First-principles data

Task: estimate the r2SCAN-L result for Pd5Ag (C2/m) ((001) biaxial strain, ε = +2%).
Answer: density of electronic states g(E) within roughly 0.2 eV on either side of the Fermi level 1.710 states/eV per atom

Q: What does MS2 give for KNaLiCu3P2 (R3m) (remark: doubtful: it includes the strain energy of another functional's geometry)?
A: The formation energy from the elements is -0.3 eV per atom.

Q: What does WC give for Pb2SiGe2 (Cm)?
A: The density of electronic states g(E) within roughly 0.2 eV on either side of the Fermi level is 0.145 states/eV per atom.

Task: estimate the PET-MAD-S 1.6 (machine-learned potential) result for BaCF (C2/m).
Answer: volume 22 Å3/atom

Q: What does r2SCAN+D3(BJ) give for C6Cl4O2 (P2_1/c) (pressurized to 3 GPa)?
A: The frequency of the lowest Γ-point optical mode (negative values denote imaginary frequencies) is 28.27 cm^-1.

Q: What does DFT-LDA give for BeCdZnSe3 (Imm2)?
A: The calculated band-gap energy is 1.3 eV.

Q: What does MACE-MPA-0 (machine-learned potential) give for Sc3CoAg2 (P4/mmm)?
A: The frequency of the lowest Γ-point optical mode (negative values denote imaginary frequencies) is 69.36 cm^-1.

Task: estimate the r2SCAN+rVV10 result for CBr3F3Ge (C2/m) (at 2 GPa) (remark: doubtful).
Answer: hole effective mass (harmonic mean over directions) 1.584 m_e

Task: estimate the HSEsol result for NiAlGe (F-43m).
Answer: calculated band-gap energy 0.0 eV

Q: What does r2SCAN meta-GGA give for MgPb3Se2Te2 (Cmmm)?
A: The hole effective mass (harmonic mean over directions) is 0.126 m_e and the median optical transition energy E_med is 2.966 eV.

Task: estimate the PBEsol+DMFT result for WV2S2Se4 (P3m1) (under +4.5% shear between [11-20] and [1-100]).
Answer: largest lasting magnetic moment of any d shell in the paramagnetic regime 0.566 Bohr magnetons, max. instantaneous d moment 1.868 Bohr magnetons and QP mass enhancement 1.567

Q: What does DFT (PBEsol) give for Zr4In2AlGa (Cmmm) ((001) biaxial strain, ε = -1%)?
A: The volume is 20 Å3/atom.

Q: What does LAK give for ordered PbGe0.75Sn0.25 (Cmm2)?
A: The reflectance R at λ = 589 nm is 40.64 %, the RI at 589 nm is 3.506, the k (589 nm) is 1.823, the RI at 193 nm is 0.737 and the k (193 nm) is 1.989.

Task: estimate the HSE06 hybrid DFT result for CuSe (R3m).
Answer: calculated band-gap energy 0.0 eV

Q: What does WC give for Mg3Zr4Al (P4/mmm)?
A: The density of electronic states g(E) within roughly 0.2 eV on either side of the Fermi level is 0.792 states/eV per atom.

Task: estimate the r2SCAN-L result for W2B (tungsten hemiboride) (I4/mcm) (pressurized to 3 GPa).
Answer: density of electronic states g(E) within roughly 0.2 eV on either side of the Fermi level 0.560 states/eV per atom

Task: estimate the DFT (PBEsol) result for Sr2NiI (P2_1/m).
Answer: volume 32 Å3/atom

Task: estimate the DFT (PBEsol) result for Pb3Zn5S6Te2 (P3m1) (remark: without LO-TO splitting).
Answer: highest Γ-point phonon frequency 324 cm^-1

Task: estimate the DFT (PBEsol) result for Zn4O3S (I-42m).
Answer: CBM effective mass 0.12 m_e

Task: estimate the BEEF-vdW result for Na2CO3 (P63/mmc) (-1% biaxial strain in the (0001) plane).
Answer: volume 13 Å3/atom
When unstrained Na2CO3 (C2/m) is measured, the volume is 11.39 Å³/atom (110 K, diffraction).

Q: What does BEEF-vdW give for HfCdMg2 (P4/mmm) (in the TiCdMg2 lattice)?
A: The c13 is 69.17 GPa, the c33 is 97.31 GPa, the c44 is 62.44 GPa and the ν_VRH is 0.340.

Task: estimate the HSE06 hybrid DFT result for MgHfPtZn (P42/mmc) (+3.6% biaxial strain in the (001) plane, other dimensions held).
Answer: calculated band-gap energy 0.0 eV

Task: estimate the r2SCAN meta-GGA result for CuTiF6 (P-31c).
Answer: formation energy from the elements -2.9 eV per atom

Q: What does r2SCAN meta-GGA give for Ba2WAgO6 (C2/m)?
A: The formation energy from the elements is -2.4 eV per atom.